formula & symmetry & case & theory & remark & result & observed \\
\hline
Co4Cu3 & P3m1 & +1.5% shear strain between [1-100] and [11-20] & MEAM (force field) & - & strain-induced change in total energy 0.618 meV per atom; shear stress component 1.153 GPa & - \\
Mn$_{3}$Co$_{6}$Zn$_{2}$Sb & No. 164 & - & PET-OMat-S (machine-learned potential) & - & bulk modulus B 161 GPa & - \\
LiNi$_{2}$Tl & No. 194 & - & SevenNet-l3i5 (machine-learned potential) & - & elastic modulus C$_{44}$ 26.21 GPa; polycrystalline Poisson's ratio ν (Hill average) 0.339; longitudinal wave velocity of the polycrystalline aggregate 3.556 km/s; shear sound speed (polycrystalline) 1.755 km/s; Debye temperature derived from elastic moduli 237.5 K & - \\
Mg$_{3}$Cu$_{3}$Sb$_{4}$ & No. 215 & - & GGA-PBE & - & DOS within ~0.2 eV of E$_{F}$ 0.456 states/eV per atom & - \\
PbGeC$_{2}$ & No. 115 & - & DFT-LDA & - & hole effective mass (harmonic mean over directions) 0.169 m_e; polycrystalline shear modulus in the Voigt-Reuss-Hill approximation 94.11 GPa; Hill-averaged Young's modulus 228.1 GPa; elastic modulus C$_{11}$ 280.2 GPa; elastic modulus C$_{12}$ 28.56 GPa & - \\
face-centered cubic elemental silver & - & - & MACE-MPA-0 (machine-learned potential) & - & cell volume per atom 18 Å³ per atom & volume 16.87 Å³/atom (diffraction) \\
LiCrSi2O6 & C2/c & spins alternating (001) planes & r2SCAN meta-GGA & - & theoretical energy gap 3.3 eV & - \\
KMgSb & No. 129 & -3% biaxial strain parallel to (001) & DFT-LDA & - & static dielectric constant κ 12 & - \\
Pb$_{2}$HfTiO$_{6}$ & No. 25 & under biaxial strain of +1.6% in the (001) plane, other dimensions fixed & GGA-PBE & - & softest optical mode frequency at q = 0 (negative if unstable) -107.4 cm^-1; average high-frequency dielectric constant 6.200; n$_{∞}$ (orientational average) 2.490 & - \\
InAlGe & No. 194 & at p = 8 GPa & r2SCAN meta-GGA & doubtful & DOS within ~0.2 eV of E$_{F}$ 0.446 states/eV per atom & - \\
Sr2HfTiO6 & Amm2 & - & GGA-PBE & - & cell volume per atom 13 Å³ per atom & - \\
Si$_{3}$CGe$_{2}$ & No. 44 & -1% uniaxial strain parallel to [010] & PW91 & - & DOS within ~0.2 eV of E$_{F}$ 0.081 states/eV per atom & - \\
NiAs-type molybdenum mononitride & - & +1% uniaxial strain parallel to [11$\bar{2}$0] & GGA-PBEsol & - & DOS within ~0.2 eV of E$_{F}$ 0.466 states/eV per atom; mean Fermi velocity ⟨v$_{F}$⟩ 6.943 10⁵ m/s; strain-induced change in total energy 1.355 meV per atom; uniaxial normal stress (compression negative) 4.861 GPa & - \\
PbSiC$_{2}$ & No. 186 & - & GGA-PBE & - & ΔE$_{f}$ 0.9 eV per atom & - \\
InAlAsSb & Ima2 & Cm order & PET-OMAD-S+D3(BJ) (machine-learned potential) & - & ΔE$_{f}$ -0.1 eV per atom & - \\
GeSe (germanium monoselenide) & - & free-standing 2D crystal & HSE03 & - & E$_{vac}$ − E$_{CBM}$ 3.2 eV & - \\
Ga$_{2}$AlInAsBi$_{3}$ & No. 8 & +2% [010] uniaxial strain, lateral dimensions fixed & GGA-PBEsol & - & strain-induced change in total energy 2.693 meV per atom; uniaxial normal stress (compression negative) 1.407 GPa & - \\
CaTi$_{2}$S$_{4}$ & No. 141 & - & PET-OMat-S (machine-learned potential) & - & relative energy E$_{rel}$ (reference: P2/m structure) 106.4 meV per atom & - \\
Cs$_{2}$HgGeCl$_{6}$ & No. 38 & +1.5% uniaxial strain parallel to [001] & GGA-PBEsol & - & DOS within ~0.2 eV of E$_{F}$ 0.046 states/eV per atom; strain-induced change in total energy 0.431 meV per atom; uniaxial normal stress (compression negative) 0.308 GPa & - \\
face-centered cubic palladium & - & - & GGA-PBE & - & bulk modulus B 166 GPa & bulk modulus 180.8 GPa (fcc) \\
ZrVCSi & No. 160 & - & GGA-PBEsol & - & cell volume per atom 14 Å³ per atom & - \\
ordered Ta$_{0.25}$Nb$_{0.75}$N & No. 156 & - & MACE-MPA-0 (machine-learned potential) & without LO-TO splitting & highest optical phonon frequency at Γ 521 cm^-1 & - \\
KLaSn2O6 & P4/mmm & +1.6% biaxial strain in the (001) plane & HSE06 hybrid DFT & - & theoretical direct gap E$_{g}$,dir 3.474 eV & - \\
ZrMoN2 & P-6m2 & - & MS2 & - & DOS within ~0.2 eV of E$_{F}$ 0.375 states/eV per atom; mean Fermi velocity ⟨v$_{F}$⟩ 4.730 10⁵ m/s & - \\
PbSnSeTe & No. 123 & -2% uniaxial strain parallel to [110] & PET-OMat-S (machine-learned potential) & - & strain-induced change in total energy 4.501 meV per atom; uniaxial normal stress (compression negative) -2.360 GPa & - \\
CdZnTe2 & R3m & -4.5% biaxial strain in the (0001) plane, other dimensions held & HSE06@PBE & - & theoretical energy gap 1.8 eV & - \\
InAl$_{2}$N$_{3}$ & No. 9 & +0.75% biaxial strain parallel to (010) & GGA-PBEsol & - & distance from nitrogen to the furthest atom in its first coordination sphere 2.175 Å; lattice strain perpendicular to the (010) planes -0.525 % & - \\
GaAl$_{3}$PSbAs$_{2}$ & No. 38 & +3.6% biaxial strain parallel to (001) & GGA-PBE & - & theoretical energy gap 0.5 eV & - \\
MnFe2 & Cmme & +0.8% biaxial strain in the (100) plane & MEAM (force field) & - & strain-induced change in total energy 0.904 meV per atom; half-trace of the in-plane stress tensor (compression negative) 1.503 GPa & - \\
Cs$_{3}$NbAl$_{2}$B$_{3}$ & No. 189 & - & optB88-vdW & - & DOS within ~0.2 eV of E$_{F}$ 1.023 states/eV per atom & - \\
As$_{2}$SeS$_{2}$ & - & free-standing 2D crystal, under an in-plane biaxial strain of -1% & HSE06 hybrid DFT & - & theoretical energy gap 2.9 eV & - \\
Zn$_{3}$S$_{2}$Se & No. 8 & - & MACE-MPA-0 (machine-learned potential) & - & cell volume per atom 21 Å³ per atom & - \\